{"compound": "Sn2Y", "space_group": "Fd-3m", "method": "r2SCAN", "density ρ [g/cm³]": 6.635, "average nearest-neighbor distance ⟨d_NN⟩ [Å]": 3.244, "lattice parameter a [Å]": 8.677, "mean distance between the tin site and the 6 closest atoms [Å]": 3.068}
{"compound": "trilithium tantalate (Li3TaO4)", "space_group": "Pmn21", "method": "PBEsol", "remark": "without LO-TO splitting", "highest optical phonon frequency at Γ [cm-1]": 834}
{"compound": "wurtzite carborundum", "system": "started as wurtzite", "measured": "volume = 10.34 Å³/atom (diffraction)", "method": "EDIP (force field)", "atomic volume [Å^3/atom]": 10.4}
{"compound": "Pt2Co3Re3", "space_group": "P-6m2", "method": "PET-OMat-S (machine-learned potential)", "remark": "without LO-TO splitting", "highest optical phonon frequency at Γ [cm-1]": 217}
{"compound": "SnPbSb2", "space_group": "R3m", "method": "PBE+D3(BJ)", "lattice parameter a [Å]": 4.441, "cell length c [Å]": 28.14, "density ρ [g/cm³]": 5.901, "average nearest-neighbor distance ⟨d_NN⟩ [Å]": 2.863, "shortest Pb–X distance (X in the first shell) [Å]": 2.962, "longest Pb bond length in the first coordination shell [Å]": 2.962}
{"compound": "Ge2SiN4", "space_group": "P21/m", "system": "-0.8% biaxial strain in the (010) plane", "method": "PBE0@PBE", "calculated minimum direct energy gap [eV]": 4.984}
{"compound": "W3HfS4O4", "space_group": "Cmmm", "system": "+1.5% biaxial strain in the (001) plane", "method": "optB88-vdW", "density of electronic states g(E) within roughly 0.4 eV on either side of the Fermi level [states/eV per atom]": 0.399}
{"compound": "β-silicon(IV) bromide", "system": "at 1.5 GPa", "method": "r2SCAN", "calculated minimum direct energy gap [eV]": 4.593}